Calculated properties

Within r²SCAN+SOC, a neutral vacant In site (Va_In) (next to 4 In and 1 Te) in Bi2 In5 Te1 in Fmm2, orthorhombic (32-atom cell) is found to have an average DOS within approximately ±0.4 eV of the Fermi level of 0.403 states/eV per atom.

Within DFT-PBEsol, the (100) surface of SmOBr in P4/nmm (3.9 Å film) is found to have a WF of 5.71 eV.

Within DFT-r2SCAN, the (10-10) surface of CrRh5 in P-62m (4.0 Å film) is found to have an average DOS within approximately ±0.2 eV of the Fermi level of 1.413 states/eV per atom, a spin polarization near the Fermi level of 20.28 % and a largest on-site spin moment of 2.884 μB.

A neutral vacant N site (Va_N) (site 1 of 2) in As1 Ga6 N2 P3 in P3m1, trigonal (36-atom cell) was studied in DFT (LDA), where its calculated HOMO-LUMO energy gap ΔEHL equals 0.000 eV.

Au4 In5 Sn3 in Fmm2, orthorhombic was studied in DFT-PBEsol, where its average DOS within approximately ±0.4 eV of the Fermi level equals 0.351 states/eV per atom.

The (001) surface of In2Se in Cmcm (6.0 Å film) was studied in SOGGA (remark: doubtful: it includes the strain energy of another functional's geometry), where its surface energy per unit area equals 0.31 J/m².

Within r²SCAN0, ordered CdSe0.125Te0.875 in P3m1, trigonal is found to have a calculated largest spacing between adjacent energy levels near the Fermi level of 2.242 eV and a calculated HOMO-LUMO energy gap ΔEHL of 2.242 eV.

Within HSE06+D3, a sheet of ordered Sn0.75Ge0.25SSe in Pm, monoclinic (1 layer) is found to have a calculated Eg of 1.29 eV.

In1 Sn3(0001) in P63/mmc, hexagonal (10.9 Å film) was studied in WC, where its surface energy per unit area equals 0.46 J/m².

A Ru-on-Zr substitution (Ru_Zr) in monoclinic ZrO2 (25% Ru) was studied in DFT-r2SCAN (remark: doubtful), where its calculated largest spacing between adjacent energy levels near the Fermi level equals 0.560 eV. When undoped ZrO2 (P21/c) is measured, the band gap is 5.5 eV.

Within MS-B86bl, a neutral Ra vacancy in LiRaAgAs2 in I-4m2 (25-atom cell) is found to have an average DOS within approximately ±0.4 eV of the Fermi level of 0.247 states/eV per atom.

Within vdW-DF-C09, C6 Hf2 Nb3 Ti1(100) in C2/m, monoclinic (14.3 Å film) (remark: doubtful) is found to have an average DOS within approximately ±0.2 eV of the Fermi level of 0.370 states/eV per atom.

Within DFT-PBEsol, CrWN2 in Cm is found to have a lattice parameter a of 4.910 Å, a b-axis lattice constant of 2.875 Å and a c lattice constant of 5.507 Å.

Within OFR2, a Ge-on-Cu substitution (Ge_Cu) in Cu1 Pt7 in Fm-3m, cubic (1 in 4) is found to have an average DOS within approximately ±0.4 eV of the Fermi level of 1.125 states/eV per atom.

A neutral Si vacancy (site 4 of 4) in SnSi7Ge8 in P-42m (32-atom cell) was studied in DFT-r2SCAN, where its mean outward NN displacement Δr around the defect equals -0.178 Å and its maximum atomic displacement in the host lattice equals 0.199 Å.

Within DFT-r2SCAN, Bi1 In1 Ni3(11-20) in P-6m2, hexagonal (4.3 Å film) is found to have a calculated Eg of 0.00 eV.

Co1 Fe1 Si2 Sr1 in I-4m2, tetragonal was studied in HISS, where its calculated Eg equals 0.00 eV.

Al1 Bi1 Te3(110) in P21/m, monoclinic (11.1 Å film) was studied in HISS+SOC, where its electron affinity equals 4.69 eV.

Within DFT-HSE06, a (100) film of Ge1 Rh1 Ru1 Ta1 (about 8 Å thick, with Ir for the outermost Rh) is found to have an average DOS within approximately ±0.2 eV of the Fermi level of 0.447 states/eV per atom.

The (11-20) surface of InAl3As2Sb2 in R3m (4.3 Å film) was studied in DFT-HSE06, where its ionization potential equals 5.69 eV.

Ag2 Cu1 Sn1 Te4 in I-42m, tetragonal was studied in DFT-r2SCAN, where its lowest optical phonon frequency at Γ (imaginary shown as negative) equals 44.19 cm-1.

Sb substituting for S (site 3 of 3) in Pb6S5Se in Pmmm (1 in 10) was studied in DFT (LDA) (remark: doubtful: it includes the strain energy of another functional's geometry), where its substitution energy equals 1.96 eV.

Within DFT-HSE06, Ba2 O1 S1 in Pnnm, orthorhombic is found to have a density ρ of 4.922 g/cm^3, a mean distance to the closest neighbouring atom of 2.769 Å, a mean O–neighbor distance (6 nearest neighbors) of 2.946 Å and a mean S–neighbor distance (6 nearest neighbors) of 3.126 Å.

A (110) film of Al1 Ca3 Mg2 (about 11 Å thick, with La for the outermost Ca) was studied in DFT-HSE06, where its WF equals 3.09 eV.